Formula, Space group, Case, Method, Remark, Result, measured
L12 titanium trialuminide, -, -, LDA, -, formation energy from the elements -0.42 eV per atom, TiAl3 (I4/mmm): formation enthalpy -34 kcal/mol
ZnTe, P63/mmc, -, GGA-PBE, -, DOS within ~0.2 eV of EF 0.273 states/eV per atom; average electron speed at the Fermi level 5.599 10⁵ m/s, -
Ti3Al3C5, P63/mmc, -, r²SCAN, -, V/N 10.6 Å3/atom, -
Ga4Cl7, R-3m, -, rev-vdW-DF2, -, electron effective mass m* 0.74 m0, -
CdZn3S4, P3m1, -, GGA-PBEsol, -, "ρ 4.405 g/cm³; mean NN distance 2.343 angstrom; lattice constant a 3.857 angstrom; c-axis length 12.78 angstrom; ⟨dNN⟩ (S site, 4-fold coordination) 2.376 angstrom", -
tetragonal ordered Sr0.5Ca0.5S, "P4/mmm, tetragonal", -, WC, doubtful, electron effective mass m* 0.42 m0, -
tetragonal iron disilicide (FeSi2), "P4/mmm, tetragonal", -, RPBE, -, DOS within ~0.2 eV of EF 0.384 states/eV per atom, -
monoclinic Ta2NbCN2, "Pm, monoclinic", -1.5% equibiaxial strain in (100), RPBE, -, DOS within ~0.2 eV of EF 0.222 states/eV per atom, -
rhombohedral ordered Ga0.5Al0.5Sb, "R3m, rhombohedral", -, GGA-PBEsol, doubtful: the gap is so narrow that the bands may be inverted, direction-averaged hole mass mh (harmonic mean) 0.280 m0, -
4H-germanium, -, -, GGA-PBE, without LO-TO splitting, highest-frequency Γ mode without LO–TO splitting 274 1/cm, Ge (Fd-3m): highest zone-centre phonon 301 cm⁻¹ (Raman spectroscopy)
orthorhombic ordered PbZr0.5Ti0.5O3, "Pmm2, orthorhombic", -, r²SCAN, doubtful: the cell's symmetry or starting geometry may have kept it from a lower structure, electron effective mass m* 1.13 m0, -
hexagonal zinc sulfide, -, -, GGA-PBEsol, -, lattice constant a 3.782 angstrom; c-axis length 6.208 angstrom; ρ 4.208 g/cm³; mean NN distance 2.319 angstrom, "a = 3.823, c = 6.256 Å (2H wurtzite, pure end member of linear composition fit), density 4.09 g/cm³ (wurtzite 2H, X-ray density)"
CrVO4-type PVO4, -, -, HSEsol, not the ground state, largest atomic spin magnetic moment 1.535 Bohr magnetons, "ordered moment 0.8 μB (for V, at 2 K, by neutron diffraction, on a powder)"
trigonal ordered In0.25Ga0.75Te, "P3m1, trigonal", -, PET-MAD-S 1.6+D3(BJ) (machine-learned potential), -, bulk modulus 28 GPa, -
orthorhombic FeHf2NbO8, "Cmm2, orthorhombic", -, TPSS, -, magnetization M 0.25 Bohr magnetons per atom, -
TaWMoP3, P3m1, +4.5% uniaxial strain along [0001], PET-MAD-S 1.6 (machine-learned potential), -, elastic strain energy 31.76 meV per atom; longitudinal stress in uniaxial tension (+) or compression (−) 15.88 GPa, -